{"compound": "monoclinic nickel diphosphide", "system": "(010)-plane biaxial strain: +1.5%", "method": "GAM", "average volume per atom [Å³ per atom]": 15.2, "expt.": "unstrained NiP2 (C2/c): volume 14.50 Å³/atom (diffraction)"}
{"compound": "tetragonal HfZr2TiO8", "space_group": "P-42m, tetragonal", "system": "(100)-plane biaxial strain: +1%", "method": "PBEsol", "theoretical lowest direct bandgap [eV]": 3.425}
{"compound": "cubic KCaIrH6", "space_group": "F-43m, cubic", "method": "N12", "lowest zone-center optical phonon frequency (negative if imaginary) [1/cm]": 125.7, "ε_∞ (isotropic average)": 3.705, "static refractive index n(0) averaged over directions": 1.925, "double refraction (n_e − n_o)": 0.000}
{"compound": "orthorhombic FePt5", "space_group": "Cmmm, orthorhombic", "method": "r2SCAN", "formation energy per atom [eV atom⁻¹]": -0.22}
{"compound": "trigonal HfSnS4", "space_group": "P3m1, trigonal", "system": "(0001)-plane biaxial strain: +1.5%", "method": "HSE06+D3(BJ)", "theoretical energy gap [eV]": 1.98}
{"compound": "monoclinic BiInSb2S6", "space_group": "Cm, monoclinic", "system": "under 2 GPa pressure", "method": "PET-OMat-S+D3(BJ) (machine-learned potential)", "remark": "without LO-TO splitting", "highest phonon wavenumber at q = 0 (without LO–TO splitting) [1/cm]": 299}
{"compound": "Ni3In", "space_group": "P63/mmc", "system": "-0.8% uniaxial strain along [1-100]", "method": "PBEsol+DMFT", "largest lasting magnetic moment of any d shell in the paramagnetic regime [μ_B]": 0.186, "largest equal-time local magnetic moment of any d shell [μ_B]": 1.003, "mass enhancement factor": 1.856}
{"compound": "hexagonal BaCdCu", "space_group": "P-6m2, hexagonal", "method": "r2SCAN", "electronic density of states near the Fermi level (within about 0.2 eV) [states/eV per atom]": 0.674, "Fermi velocity averaged over the Fermi surface [10⁵ m/s]": 5.303, "isotropically averaged Drude plasma energy [eV]": 4.692, "bare in-plane plasma frequency ω_p,ab [eV]": 5.076, "ω_p ∥ c [eV]": 3.808, "direction-averaged ρλ [10⁻¹⁶ Ω m²]": 15.27}
{"compound": "trigonal Pb2SnS2Te", "space_group": "P-3m1, trigonal", "system": "+2.4% uniaxial deformation along [0001]", "method": "r2SCAN", "strain energy [meV atom⁻¹]": 2.508, "uniaxial stress (+ tensile, − compressive) [GPa]": 1.216}
{"compound": "cubic NbAl", "space_group": "Fd-3m, cubic", "method": "r2SCAN", "lowest zone-center optical phonon frequency (negative if imaginary) [1/cm]": 203.0}
{"compound": "A15 Mo3Ge", "space_group": "Pm-3n, cubic", "method": "sX-LDA", "average volume per atom [Å³ per atom]": 14.7}
{"compound": "tetragonal Ca3LaFe4C4", "space_group": "I4mm, tetragonal", "method": "HSE06", "remark": "without LO-TO splitting", "highest phonon wavenumber at q = 0 (without LO–TO splitting) [1/cm]": 705}
{"compound": "monoclinic CsI2", "space_group": "C2/m, monoclinic", "method": "PBEsol", "ε(0)": 10.9}
{"compound": "monoclinic CdSnSiO5", "space_group": "C2/c, monoclinic", "system": "under 8 GPa pressure", "method": "M06-2X", "theoretical energy gap [eV]": 8.04}
{"compound": "orthorhombic YRhPt", "space_group": "Imma, orthorhombic", "system": "lattice fixed to that of LaRhPt", "method": "PBEsol", "electronic density of states near the Fermi level (within about 0.2 eV) [states/eV per atom]": 0.880, "isotropically averaged Drude plasma energy [eV]": 3.998, "direction-averaged ρλ [10⁻¹⁶ Ω m²]": 11.94}
{"compound": "cubic tetranickel nitride", "system": "(001)-plane biaxial strain: +2.4%", "method": "SCAN", "remark": "doubtful: the cells may be in different spin or electronic states, so their differences needn't come from the stated change", "magnetic moment [μB/atom]": 0.29}
{"compound": "Bi2Si2O7", "space_group": "C2/m", "method": "PBEsol", "m_e* [m0]": 0.72}
{"compound": "ScAlN2", "space_group": "Cmmm", "method": "evGW0@r2SCAN", "theoretical energy gap [eV]": 2.22}
{"compound": "rhombohedral InGa6P5As2", "space_group": "R3m, rhombohedral", "system": "-0.75% uniaxial deformation along [11-20]", "method": "r2SCAN", "lowest zone-center optical phonon frequency (negative if imaginary) [1/cm]": 36.12}
{"compound": "rhombohedral Sc3InO6", "space_group": "R-3, rhombohedral", "method": "PBEsol", "average volume per atom [Å³ per atom]": 12.2}
{"compound": "tetragonal ZrTi2W", "space_group": "P4/mmm, tetragonal", "method": "PBEsol", "remark": "doubtful", "ρ(300 K) [uOhm cm]": 66.6}
{"compound": "CsMgSbBr6", "space_group": "P312", "system": "at 1.5 GPa", "method": "PBEsol", "remark": "without LO-TO splitting", "highest phonon wavenumber at q = 0 (without LO–TO splitting) [1/cm]": 265}
{"compound": "monoclinic Pd7Au", "space_group": "C2/m, monoclinic", "method": "PBEsol", "average volume per atom [Å³ per atom]": 14.9}
{"compound": "cubic Li3TaS4", "space_group": "P-43m, cubic", "method": "PBEsol", "average volume per atom [Å³ per atom]": 27.3}